First-principles data

DFT-HSE06 run on HfO6Pb2Ti (space group I4mm, No. 107) finished: calculated band gap = 3.43 eV
r2SCAN+rVV10 run on Cd5Se4S (space group P3m1) finished: calculated band gap = 1.07 eV
DFT-HSE06 run on CuSbSe (space group Pnma) finished: calculated band gap = 0.35 eV
DFT-HSE06 run on CrCsO7V2 (space group P2/c, No. 13) finished: calculated band gap = 3.20 eV
DFT-HSE06 run on B2GeNiO6 (space group R-3, No. 148) finished: calculated band gap = 5.72 eV
DFT-HSE06 run on icosahedral boron arsenide (AsB6) finished: calculated band gap = 3.40 eV [measured: band gap = 3.47 eV (0 K, photoluminescence at 8-294 K)]
DFT-HSE06 run on Mg2B2O5 (space group P-1) finished: calculated band gap = 7.17 eV
DFT-HSE06 run on La4O7Se3Si2 (space group I41/amd, No. 141) finished: calculated band gap = 3.35 eV
DFT-HSE06 run on stannite-type Cu2SiTe4Zn finished: calculated band gap = 1.04 eV [measured: band gap = 1.47 eV (stannite, 300 K, direct)]
DFT-HSE06 run on HO3Sb (space group Fdd2, No. 43) finished: calculated band gap = 3.16 eV
DFT-r2SCAN run on Tb2Zr2O7 (space group Fd-3m) (remark: 4f levels left out) finished: calculated band gap = 3.42 eV
DFT-HSE06 run on CuKSe4Y2 (space group Cmcm, No. 63) finished: calculated band gap = 1.72 eV
r2SCAN+U run on Mn11O16Zn (space group C222, No. 21) finished: calculated band gap = 1.40 eV
DFT-r2SCAN run on Ni3O8 (space group R-3, No. 148) finished: calculated band gap = 0.00 eV
GW (G₀W₀@HSE06) run on SrMo2TeO9 (space group P21) finished: calculated band gap = 5.12 eV
HSE06 with spin-orbit coupling run on BiCuS2 (space group Pnma, No. 62) finished: calculated band gap = 1.08 eV [measured: band gap = 1.65 eV (approximate value)]